Simulation summary

AgCu6Ge [P-6m2]; MS1; mean atomic volume: 12.4 A^3/atom
BaAgNiAl5 [C2/m], +0.75% uniaxial strain along [010]; r²SCAN; mean atomic volume: 19.5 A^3/atom
NaCl-type mercury selenide, started as rocksalt; optB88-vdW; mean atomic volume: 24.9 A^3/atom [lab value: HgSe (F-43m): volume 28.07 Å³/atom (diffraction)]
PbSbSe2I [C2/m], at 6 GPa; GGA-PBEsol; mean atomic volume: 27.6 A^3/atom
Ge3Bi2Te6 [R3m]; r²SCAN+rVV10; mean atomic volume: 30.5 A^3/atom [lab value: volume 28.37 Å³/atom (diffraction)]
Pb4SSeTe2 [Pmmm]; GGA-PBEsol; mean atomic volume: 30.5 A^3/atom
Co3Ni2Si5 [P4/mmm]; GGA-PBEsol; mean atomic volume: 10.6 A^3/atom
ZrAu4 [I4/m]; EAM (force field); mean atomic volume: 18.8 A^3/atom
Pb3SnSe2Te2 [P4/mmm], -1.5% uniaxial strain along [110]; GGA-PBEsol; mean atomic volume: 30.0 A^3/atom
BaYCu2Ga2 [P-3m1], +2.4% uniaxial strain along [1-100]; PET-OMat-S (machine-learned potential); mean atomic volume: 23.3 A^3/atom
W5Mo4 [I4/mmm], +3% uniaxial strain along [110]; EAM (force field); mean atomic volume: 16.0 A^3/atom
RuO2 [P42/mnm], -0.5% biaxial strain in the (110) plane; GGA-PBEsol; mean atomic volume: 10.2 A^3/atom [lab value: unstrained RuO2 (P42/mnm): volume 10.46 Å³/atom (diffraction)]
ε-Ti2N [P42/mnm], -2.4% biaxial strain in the (100) plane; GGA-PBEsol; mean atomic volume: 11.7 A^3/atom [lab value: unstrained Ti2N (P42/mnm): volume 12.37 Å³/atom (diffraction)]
La2RhPdB2N2 [P-4m2]; r²SCAN; mean atomic volume: 14.2 A^3/atom
FeCo7 [Fm-3m], +2% biaxial strain in the (001) plane; GGA-PBEsol; mean atomic volume: 10.6 A^3/atom
Na2PuCl6 [C2/m]; GGA-PBEsol; mean atomic volume: 28.6 A^3/atom
W2MoCo3 [Pmm2], at 1.5 GPa; r²SCAN+rVV10; mean atomic volume: 12.8 A^3/atom
MoZn6 [Fm-3m]; DFT-LDA; mean atomic volume: 14.9 A^3/atom
Ta4V3W [P4/mmm]; PET-OMAD-S (machine-learned potential); mean atomic volume: 15.7 A^3/atom
WIr2 [C2/m]; HSE; mean atomic volume: 14.5 A^3/atom
ordered Ba2AuSb0.5P0.5 [P2/m]; r²SCAN; mean atomic volume: 39.0 A^3/atom
Mn4GaGe3 [R3]; SevenNet-l3i5 (machine-learned potential); mean atomic volume: 13.6 A^3/atom
C3Cl3BrN2S3 [P21/m]; rVV10; mean atomic volume: 20.9 A^3/atom
PdTaF6 [Fm-3m], at 4 GPa; GGA-PBEsol; mean atomic volume: 18.0 A^3/atom
Ti3Mo2C2N3 [R3m]; GGA-PBEsol; mean atomic volume: 9.7 A^3/atom
NbMoSiC3 [P3m1], P3m1 order with 36% unlike pairs; GGA-PBEsol; mean atomic volume: 12.3 A^3/atom
Mo3Ru3Ga2 [R3m]; PET-MAD-S 1.6 (machine-learned potential); mean atomic volume: 14.5 A^3/atom
NaAlSe2 [I-42d]; GGA-PBEsol; mean atomic volume: 25.8 A^3/atom [lab value: NaAlSe2 (C2/c): volume 24.88 Å³/atom (diffraction)]
C5H5ClIAs [P21/m], at 1 GPa; HSE06+D3(BJ); mean atomic volume: 14.7 A^3/atom
La6IrO12 [R-3]; SevenNet-l3i5+D3(BJ) (machine-learned potential); mean atomic volume: 15.9 A^3/atom
BaSrPdAg3Ga4 [I212121], +4.5% uniaxial strain along [001]; GGA-PBEsol; mean atomic volume: 21.5 A^3/atom
ordered Sn0.5Ge0.5 [P63mc]; r²SCAN; mean atomic volume: 28.7 A^3/atom